Compound  Space group  System  experiment  Method  Remark  Result
AlPb₂NbO₆  Pmm2  -  -  SevenNet-l3i5 (machine-learned potential)  -  volume 12.8 Å³ per atom
Sc4O3Se3  -  sheet  -  DFT-PBE  -  ionization energy 5.48 eV
gallium monosulfide  P6̄m2  -1.5% biaxial strain in the (0001) plane  unstrained GaS (P63/mmc): volume 21.57 Å³/atom (diffraction)  r2SCAN+D3(BJ)  -  volume 21.2 Å³ per atom
CaRu₂SnO₆  R32  -  -  revTPSS  -  magnetic moment 0.25 μB per atom
MoSiC₂  P3m1  -  -  PET-OMat-S (machine-learned potential)  -  lowest optical phonon at the zone centre (negative if imaginary) 67.00 cm⁻¹
ordered ReS₁.₂₅Se₀.₇₅  Pm  -1.5% biaxial strain in the (001) plane  -  optB88-vdW  -  density of states within about 0.4 eV of the Fermi level 0.276 states/eV per atom
Bi2Se  P-3m1  -  -  GFN1-xTB (tight binding)  doubtful: it relaxed to a cell whose proportions differ from the given one's by over 8%  volume 28.5 Å³ per atom
NiGa₂SnO₆  P6̄m2  -  -  optB88-vdW  -  formation energy -1.40 eV per atom
ordered Hf₀.₅Zr₀.₅S₂  -  2D sheet, +1.5% biaxial strain in its plane  -  PBE0@PBE  -  calculated band gap 3.11 eV
CdSbS₂Br  C2/m  +3% uniaxial strain along [100]  -  DFT-PBEsol  -  energy relative to the unstrained cell 2.542 meV/atom; uniaxial stress, positive in tension 1.136 GPa
MnP-type platinum monosilicide  -  -  -  LDA (VWN)  -  density of states within about 0.2 eV of the Fermi level 0.232 states/eV per atom
CoPd₂NiGe₄  Pm  +1% biaxial strain in the (001) plane  -  DFT-PBEsol  -  longest distance from Co to its first shell of neighbours 2.952 Å; strain normal to the (001) plane -1.112 %
PtPb₂  I4/mcm  -  -  WC  -  density of states within about 0.2 eV of the Fermi level 0.542 states/eV per atom
MgLiSn  F4̄3m  +3% uniaxial strain along [111], other dimensions held  -  SCAN  -  density of states within about 0.2 eV of the Fermi level 0.422 states/eV per atom; mean Fermi velocity 8.637 10⁵ m/s; energy relative to the unstrained cell 3.335 meV/atom; uniaxial stress, positive in tension 1.629 GPa
TaW₂N₃  P6̄2c  +2.4% biaxial strain in the (0001) plane  -  MACE-MPA-0 (machine-learned potential)  -  volume 10.5 Å³ per atom
CaZrPd₄P₄  C2/m  +1% biaxial strain in the (100) plane  -  DFT (r2SCAN)  -  density of states within about 0.2 eV of the Fermi level 0.308 states/eV per atom; energy relative to the unstrained cell 1.451 meV/atom; mean in-plane stress, positive in tension 1.525 GPa
LiCa₃MgB₃N₆  R3̄m  +3.6% biaxial strain in the (0001) plane  -  DFT-PBEsol  -  static dielectric constant 24.5
Si3GeN4SeO  P1  -1.5% biaxial strain in the (100) plane  -  DFT-PBEsol  -  volume 12.7 Å³ per atom
ordered Sr₀.₅Ca₀.₅SnO₃  Fm3̄m  -  -  MACE-MPA-0 (machine-learned potential)  -  volume 13.7 Å³ per atom
ZrSnSe₄  -  2D sheet, -1.2% uniaxial strain in its plane, at right angles to a shortest lattice vector  -  DFT-PBE  -  density of states within about 0.2 eV of the Fermi level 0.208 states/eV per atom; energy relative to the unstrained cell 0.634 meV/atom; uniaxial stress, positive in tension -0.451 N/m
TaWS4  -  sheet  -  optB88-vdW  -  lowest optical phonon at the zone centre (negative if imaginary) 115.2 cm⁻¹
WMo3S8  Imm2  -  -  GFN1-xTB (tight binding)  doubtful: it relaxed to a cell whose proportions differ from the given one's by over 8%  electron effective mass 0.83 electron masses
calcite-type ScBO3  R-3c  -  -  BLYP  -  hole mass (harmonic mean over directions) 1.721 m_e
1T-HfS2  P-3m1  -  highest zone-centre phonon 338 cm⁻¹ (Raman at room temperature)  DFT (LDA)  without LO-TO splitting  highest zone-center phonon 335 cm⁻¹
TiNbMo₂  Imm2  -  -  DFT-PBE  -  density of states within about 0.2 eV of the Fermi level 0.869 states/eV per atom; mean Fermi velocity 4.164 10⁵ m/s
NiBi2  C2/m  -2.4% biaxial strain in the (001) plane, other dimensions held  -  DFT-PBEsol  -  density of states within about 0.2 eV of the Fermi level 0.464 states/eV per atom
Fe6CoPd  Amm2  -  -  MACE-MPA-0 (machine-learned potential)  -  volume 12.4 Å³ per atom
Ti7C3N4  I4mm  at 1.5 GPa  -  DFT-PBEsol  -  lattice constant a 2.994 Å; lattice constant c 29.69 Å; density 5.332 g/cm³; mean distance to the nearest neighbour 2.106 Å; shortest distance from N to its first shell of neighbours 2.089 Å; longest distance from N to its first shell of neighbours 2.139 Å
SnSi2CGe2  Imm2  -  -  DFT (LDA)  -  volume 18.6 Å³ per atom
W2S3Se  P3m1  -  -  PBE+D3(BJ)  without LO-TO splitting  highest zone-center phonon 432 cm⁻¹
CsRbSnI₆  I4̄m2  -  -  TPSS  -  calculated band gap 0.00 eV
Mn₃InC  Pm3̄m  -  -  AM05  -  density of states within about 0.2 eV of the Fermi level 0.847 states/eV per atom; spin polarisation near the Fermi level -36.05 %; largest spin moment on one atom 1.254 μB